AgCd2Te2I (space group Cmc21)
functional: r2SCAN
formation energy: -0.48 eV/atom

tetragonal ZnAl2GeN4 (space group I-4)
functional: r2SCAN
calculated band gap: 3.23 eV

MgZnO2 (space group P-6m2)
functional: r2SCAN
net magnetic moment: 0.00 μB/atom

ZnGeO3 (space group Pnma)
functional: HSE06
calculated least direct gap: 3.97 eV
calculated band gap with spin-orbit coupling: 3.97 eV

monoclinic CaPt2SnO6(11-1) (space group P2/m)
functional: r2SCAN
surface energy: 1.07 J/m2

Heusler Ru2TiSn (space group Fm-3m)
functional: r2SCAN+rVV10
net magnetic moment: 0.00 μB/atom

tetragonal MgSnAs2 (space group P-4m2)
functional: r2SCAN+rVV10
formation energy: -0.38 eV/atom

ternary skutterudite Ge3Ir2Se3 (space group R-3)
functional: r2SCAN
electronic permittivity by r2SCAN: 13.57

orthorhombic VF2 (space group Pnma), temperature: 300
functional: Boltzmann equation in PET-OMat, on a structure that the potential relaxed and DFT didn't
mean width of the phonons, as a share of their frequency, at 300 K by the Boltzmann equation in a learned potential: 1.10 %
share of the lattice thermal conductivity that is tunnelling between modes at 300 K by the Boltzmann equation in a learned potential: 2.00 %
share of the heat-carrying phonons' scattering that is by four-phonon collisions at 300 K by the Boltzmann equation in a learned potential: 11.0 %
free path beyond which half of the heat is carried at 300 K by the Boltzmann equation in a learned potential: 30.3 nm

orthorhombic Rh5Si3 (space group Pbam)
functional: r2SCAN
root-mean-square Fermi velocity: 2.76 10⁵ m/s
plasma frequency along a: 3.06 eV
plasma frequency along b: 2.18 eV
plasma frequency along c: 3.03 eV

ScAl4Ti5N10 (space group P3m1), (01-13) surface
functional: r2SCAN
surface energy: 2.00 J/m2

ScZr2Rh2PtIn3 (space group Amm2), (120) surface
functional: LDA
surface energy: 1.64 J/m2

monoclinic HfSeS2 (space group P21/m)
functional: r2SCAN+rVV10
bulk modulus: 44 GPa

orthorhombic FeAsO4 (space group Cmmm)
functional: r2SCAN+U
volume: 9.9 Å³/atom
experimental value: FeAsO4 (P21/c): volume 12.36 Å³/atom (diffraction)

Ta5W2Mo2B2 (space group Cmmm), (151) surface
functional: r2SCAN
work function: 4.28 eV

monoclinic AlVO4 (space group C2/m)
functional: r2SCANh
calculated least direct gap: 3.68 eV
density: 3.73 g/cm³
energy above competing phases: 13 meV/atom

monoclinic Cr16O23 (space group C2)
functional: r2SCAN+U
volume: 9.9 Å³/atom

trigonal Hf5N4 (space group P-3m1)
functional: r2SCAN
density: 13.61 g/cm³
energy above competing phases: 21 meV/atom
cohesive energy: 7.39 eV/atom
states at Fermi level: 0.31 per eV per atom

monoclinic Cu2Zn3(AsO4)3 (space group C2/c)
functional: r2SCAN+U
density: 5.14 g/cm³
energy above competing phases: 3 meV/atom

tetragonal BeSiS3(100) (space group P42/mcm)
functional: r2SCAN
ionization energy: 6.48 eV

orthorhombic Be7GeN6 (space group C222)
functional: a fit to the RPA's screening (on r2SCAN's bands)
inverse range of the screening: 1.48 Å⁻¹

cubic Y2H3F(221) (space group Pn-3m)
functional: r2SCAN
surface energy: 0.83 J/m2

trigonal MnAl6C4(01-11) (space group P-3m1)
functional: r2SCAN
work function: 3.70 eV

SbAsTe3 (space group Pnma)
functional: strained cells' levels (r2SCAN, without spin-orbit coupling)
electrons' deformation potential: 3.1 eV

cubic RuTeSe(100) (space group P213)
functional: r2SCAN+rVV10
surface energy: 1.21 J/m2

monoclinic NaNi3O6 (space group C2/m)
functional: r2SCAN+U
formation energy: -1.01 eV/atom

AcSb2S (space group Cmcm)
functional: r2SCAN+D4
volume: 29.6 Å³/atom

hexagonal MgV2B6 (space group P6/mmm)
functional: r2SCAN, with independent particles
film's extinction coefficient k at 365 nm: 2.08
film's refractive index n at 365 nm: 2.38

orthorhombic CsZn2AlTe4 (space group Ama2)
functional: HSEsol
net magnetic moment: 0.00 μB/atom

rhombohedral V4Mo (space group R-3m)
functional: r2SCAN
bulk modulus: 175 GPa

ZnGaAl2 (space group P4/mmm), (210) surface
functional: r2SCAN+rVV10
work function: 4.36 eV

monoclinic CsRbHfO3 (space group C2/c)
functional: DD-r2SCANH with spin-orbit coupling
excess of the least direct gap over the band gap by DD-r2SCANH: 0.00 eV